DFT results

Formula, Symmetry, System, Theory, Remark, Result, experimental value
Cu2Ta2Si2AsP, P4mm, -, PBEsol, -, volume per atom 14.2 Å^3/atom, -
M'-YTaO4, P2/c, -1.5% biaxial strain in the (010) plane, PBEsol, -, minimum optical phonon frequency ω_min at the Γ point (imaginary modes negative) 120.8 cm^-1; average high-frequency dielectric constant 4.699; long-wavelength index of refraction (isotropic average) 2.168, -
Zn2Pt2Si, P-3m1, -, SevenNet-0 (machine-learned potential), without LO-TO splitting, top zone-centre optical mode 267 cm^-1, -
TiNa2Tl2Te4, C222, -, HSE06, -, calculated density 4.327 g/cm3; mean nearest-neighbor separation 2.878 Å; length of lattice vector a 7.078 Å; b-axis lattice constant 14.62 Å; cell length c 7.513 Å; average distance from the Tl site to its 14 nearest neighbors 4.144 Å, -
FrScS2, P63/mmc, -, PET-MAD-S 1.6 (machine-learned potential), -, formation energy -1.92 eV per atom, -
IrGe, Pnma, -, r2SCAN, -, calculated density 14.02 g/cm3; mean nearest-neighbor separation 2.482 Å; length of lattice vector a 5.571 Å; b-axis lattice constant 3.585 Å; cell length c 6.281 Å; average distance from the Ge site to its 8 nearest neighbors 2.646 Å, "a = 5.605, b = 3.484, c = 6.296 Å (orthorhombic MnP-type, Pnma setting, single crystal X-ray diffraction, on the paper's own axes)"
GaIn4AsSb4, Imm2, at 3 GPa, PET-OMat-S (machine-learned potential), -, volume per atom 31.7 Å^3/atom, -
Ga3ZnCa, I-4m2, -, HSE12, -, electronic DOS in a window of about ±0.2 eV centered on the Fermi energy 0.158 states/eV per atom; Voigt–Reuss–Hill shear modulus 44.45 GPa; VRH-averaged elastic modulus E 107.3 GPa; elastic constant C11 114.0 GPa; elastic constant C12 26.35 GPa; elastic constant C13 32.20 GPa, -